| crystal | space group | case | method | result | measured |
|---|---|---|---|---|---|
| Sr2GeAsSb | P-1 | - | PBEsol | lattice parameter a 4.499 Å; b 7.246 Å; lattice parameter c 9.771 Å | - |
| monoclinic TiCu₆Al₆ | C2/m | - | r²SCAN | lattice parameter a 9.733 Å; b 8.448 Å; lattice parameter c 4.972 Å | - |
| tetragonal MgScNO | P4/mmm | - | r²SCAN | lattice parameter a 3.115 Å; lattice parameter c 4.370 Å | - |
| tetragonal TiTaV₂Ge₂ | P4mm | point defect Sc_{Ta}, 1 out of 4 | r²SCAN | lattice parameter a 3.589 Å; lattice parameter c 7.092 Å; average distance from the impurity site to the 5 nearest atoms 2.660 Å; relative variation of the volume per atom 1.170 % | - |
| Ni3N | P6322 | - | r²SCAN | lattice parameter a 4.572 Å; lattice parameter c 4.242 Å | a = 4.594, c = 4.325 Å (powder X-ray diffraction) |
| tetragonal Zr₄AuAg | P4/mmm | - | r²SCAN | lattice parameter a 3.282 Å; lattice parameter c 11.82 Å; mass per unit volume 8.733 g/cm³; average distance from each atom to its closest neighbor 3.003 Å; smallest interatomic separation 2.986 Å | - |
| La4Zn3Si5 | P-6m2 | Cu substituting for Zn (site 1 of 2), 1 in 9 | r²SCAN | lattice parameter a 4.188 Å; lattice parameter c 17.52 Å; average distance from the impurity site to the 3 nearest atoms 2.376 Å; relative variation of the volume per atom -0.319 % | - |
| tetragonal AuGeP₂ | I-42d | - | r²SCAN | lattice parameter a 5.566 Å; lattice parameter c 10.70 Å; mass per unit volume 6.644 g/cm³; average distance from each atom to its closest neighbor 2.367 Å; smallest interatomic separation 2.354 Å | - |
| purple plague (AuAl<sub>2</sub>) | Fm-3m | Bi on the Al site, 1 in 32 | r²SCAN | lattice parameter a 6.047 Å; average distance from the impurity site to the 4 nearest atoms 2.792 Å; relative variation of the volume per atom 1.831 % | - |
| triclinic AgBSe₂ | P1 | point defect Br_{Se} (site 2 of 4), 1 out of 16 | PBEsol | lattice parameter a 4.588 Å; b 7.258 Å; lattice parameter c 7.260 Å; average distance from the impurity site to the 2 nearest atoms 2.068 Å; relative variation of the volume per atom 1.201 % | - |
| trigonal Pt₂ZnGe₂ | P-3m1 | - | r²SCAN | lattice parameter a 4.329 Å; lattice parameter c 5.173 Å; mass per unit volume 11.88 g/cm³; average distance from each atom to its closest neighbor 2.550 Å; smallest interatomic separation 2.519 Å | - |
| monoclinic tin disulfide | C2/m | - | r²SCAN+D3(BJ) | lattice parameter a 10.69 Å; b 6.445 Å; lattice parameter c 6.273 Å | - |